Simulation summary

compound	space group	theory	result	measured
rhombohedral bismuth ferrite	-	rev-vdW-DF2	formation energy -1.36 eV per atom	-
RbAg2SbS4	#154	HSEsol	formation energy -0.47 eV per atom	-
indium antimonide-I	-	vdW-DF-cx	isotropic shear modulus 19.7 GPa; isotropic Young's modulus 51.0 GPa; isotropic Poisson's ratio 0.295; elastic constant C11 58.8 GPa; elastic constant C12 33.0 GPa; elastic constant C13 33.0 GPa	shear modulus 24.2 GPa (zincblende, isotropic polycrystal average), Young's modulus 61.9 GPa (zincblende, isotropic polycrystal average), Poisson's ratio 0.298 (isotropic average of measured elastic constants), C11 67.2 GPa (single crystal, 298 K, adiabatic), C12 36.5 GPa (300 K)
Ba2SmInSe5	#36	DFT-r2SCAN	lattice constant a 4.320 Å; lattice constant b 19.126 Å; lattice constant c 13.432 Å	a = 4.287, b = 18.805, c = 13.25 Å (153 K, diffraction, on the paper's own axes)